Simulation summary

[WC] SrMn2C2 (I4/mmm, #139): density of electronic states g(E) within roughly 0.2 eV on either side of the Fermi level = 0.666 states/eV per atom, near-EF spin polarization = -34.79 %, maximum local spin moment = 1.587 μ_B
[PBEsol] SnZnS2 (R-3m): density of electronic states g(E) within roughly 0.2 eV on either side of the Fermi level = 0.095 states/eV per atom, G_Hill = 24.24 GPa, Hill-averaged Young's modulus = 65.73 GPa, C11 = 102.7 GPa, C12 = 63.49 GPa, C13 = 60.34 GPa
[WC] PbAgBi (P63mc), on the lattice of CdAgBi: density of electronic states g(E) within roughly 0.2 eV on either side of the Fermi level = 0.356 states/eV per atom
[HSE06] NaCl-type tin antimonide: density of electronic states g(E) within roughly 0.2 eV on either side of the Fermi level = 0.361 states/eV per atom, average electron speed at the Fermi level = 15.43 10⁵ m/s
[N12] γ′-NbCo3: density of electronic states g(E) within roughly 0.2 eV on either side of the Fermi level = 1.002 states/eV per atom, average electron speed at the Fermi level = 2.594 10⁵ m/s
[LAK] ZrVW4 (F-43m, #216): density of electronic states g(E) within roughly 0.2 eV on either side of the Fermi level = 0.530 states/eV per atom
[PBEsol] K5InO2S (P4/mmm, #123): density of electronic states g(E) within roughly 0.2 eV on either side of the Fermi level = 0.284 states/eV per atom, G_Hill = 13.16 GPa, Hill-averaged Young's modulus = 32.90 GPa, C11 = 41.30 GPa, C12 = 6.21 GPa, C13 = 13.35 GPa
[TM] ZnSb2 (I4_122, #98), on the lattice of CdSb2: density of electronic states g(E) within roughly 0.2 eV on either side of the Fermi level = 0.163 states/eV per atom
[PBEsol] ordered Si0.5Ge0.3Sn0.2 (R3m, #160), at 2 GPa: density of electronic states g(E) within roughly 0.2 eV on either side of the Fermi level = 0.085 states/eV per atom
[LAK] Hf3ZrN2S2 (P3m1): density of electronic states g(E) within roughly 0.2 eV on either side of the Fermi level = 0.391 states/eV per atom
[HSE06] dicobalt boride (Co2B) (I4/mcm, #140), +1.6% biaxial strain in the (001) plane: density of electronic states g(E) within roughly 0.2 eV on either side of the Fermi level = 0.259 states/eV per atom, near-EF spin polarization = -10.01 %, maximum local spin moment = 1.730 μ_B, elastic strain energy = 4.055 meV/atom, mean in-plane stress σ∥ (positive = tensile) = 4.409 GPa; vs measured: unstrained Co2B (tetragonal CuAl2-type, I4/mcm): ordered moment = 0.8 μB (for Co)
[HSE12] Pt5Cd (P4/mmm, #123): density of electronic states g(E) within roughly 0.2 eV on either side of the Fermi level = 0.609 states/eV per atom
[mBEEF] HfTaNb2C2 (P3m1): density of electronic states g(E) within roughly 0.2 eV on either side of the Fermi level = 0.601 states/eV per atom
[rSCAN] Nb2InC (R3m): density of electronic states g(E) within roughly 0.2 eV on either side of the Fermi level = 0.417 states/eV per atom, average electron speed at the Fermi level = 4.598 10⁵ m/s
[r2SCAN] Sn3Si6C (Imm2, #44), at 4 GPa: density of electronic states g(E) within roughly 0.2 eV on either side of the Fermi level = 0.117 states/eV per atom
[r2SCAN] SnCdSeTe (P4mm, #99): density of electronic states g(E) within roughly 0.2 eV on either side of the Fermi level = 0.159 states/eV per atom, average electron speed at the Fermi level = 6.606 10⁵ m/s
[r2SCAN] MnFe7N2 (I4/mmm, #139) (remark: not the ground state): density of electronic states g(E) within roughly 0.2 eV on either side of the Fermi level = 0.604 states/eV per atom, near-EF spin polarization = -66.57 %, maximum local spin moment = 3.103 μ_B
[PBEsol] ScAlIn (F-43m, #216): density of electronic states g(E) within roughly 0.2 eV on either side of the Fermi level = 0.669 states/eV per atom, average electron speed at the Fermi level = 4.234 10⁵ m/s, G_Hill = 36.93 GPa, Hill-averaged Young's modulus = 93.24 GPa, C11 = 109.9 GPa, C12 = 43.12 GPa
[optB88-vdW] PdAl (P2_13, #198), +2% biaxial strain in the (001) plane, other dimensions held: density of electronic states g(E) within roughly 0.2 eV on either side of the Fermi level = 0.284 states/eV per atom, elastic strain energy = 11.50 meV/atom, mean in-plane stress σ∥ (positive = tensile) = 5.860 GPa
[PBEsol] Mo3Pb (Pm-3n, #223), on the lattice of Mo3Sn: density of electronic states g(E) within roughly 0.2 eV on either side of the Fermi level = 0.622 states/eV per atom
[PBEsol] ZrTiCSe (P-6m2, #187): density of electronic states g(E) within roughly 0.2 eV on either side of the Fermi level = 0.239 states/eV per atom, G_Hill = 119.0 GPa, Hill-averaged Young's modulus = 289.2 GPa, C11 = 300.2 GPa, C12 = 90.20 GPa, C13 = 106.1 GPa
[vdW-DF3-opt1] Ti6GaO (R-3, #148): density of electronic states g(E) within roughly 0.2 eV on either side of the Fermi level = 0.926 states/eV per atom
[r2SCAN] Zr6PtSi2 (P-62m, #189): density of electronic states g(E) within roughly 0.2 eV on either side of the Fermi level = 0.937 states/eV per atom
[r2SCAN] Sc5Ru (C2/m, #12): density of electronic states g(E) within roughly 0.2 eV on either side of the Fermi level = 1.121 states/eV per atom
[vdW-DF2] Sc3Zn2Ga (P4/mmm): density of electronic states g(E) within roughly 0.2 eV on either side of the Fermi level = 0.884 states/eV per atom
[r2SCAN+SOC] TiPt8 (I4/mmm): density of electronic states g(E) within roughly 0.2 eV on either side of the Fermi level = 0.894 states/eV per atom
[HSE06] SrPdAg4 (P-6m2): density of electronic states g(E) within roughly 0.2 eV on either side of the Fermi level = 0.268 states/eV per atom, G_Hill = 31.26 GPa, Hill-averaged Young's modulus = 81.51 GPa, C11 = 106.2 GPa, C12 = 47.66 GPa, C13 = 45.03 GPa
[HSE06] In3BP3As (R3m, #160): density of electronic states g(E) within roughly 0.2 eV on either side of the Fermi level = 0.029 states/eV per atom
[HISS+SOC] VRu2Hg (Fm-3m, #225), at 10 GPa: density of electronic states g(E) within roughly 0.2 eV on either side of the Fermi level = 0.873 states/eV per atom, average electron speed at the Fermi level = 3.079 10⁵ m/s
[r2SCAN] TiRh5 (Cmmm, #65), -2% uniaxial strain along [001]: density of electronic states g(E) within roughly 0.2 eV on either side of the Fermi level = 1.025 states/eV per atom, elastic strain energy = 4.641 meV/atom, uniaxial tensile stress (negative in compression) = -5.303 GPa
[PBEsol] ordered Ta0.5Nb0.5 (P2_1/m, #11): density of electronic states g(E) within roughly 0.2 eV on either side of the Fermi level = 1.374 states/eV per atom, average electron speed at the Fermi level = 4.220 10⁵ m/s, G_Hill = 54.37 GPa, Hill-averaged Young's modulus = 149.3 GPa, direction-averaged ωp = 7.908 eV, orientation-averaged ρλ product = 4.700 10⁻¹⁶ Ω m²
[optB88-vdW] ordered In0.5Al0.5Ge (P4/mmm, #123): density of electronic states g(E) within roughly 0.2 eV on either side of the Fermi level = 0.410 states/eV per atom, average electron speed at the Fermi level = 9.898 10⁵ m/s